Computed values

| Formula | Space group | Method | Computed smallest direct band-gap energy Eg,dir [eV] | measured |
|---|---|---|---|---|
| AgI | Fm-3m | r2SCAN meta-GGA | 3.04 | AgI (P63mc): band gap 2.8 eV |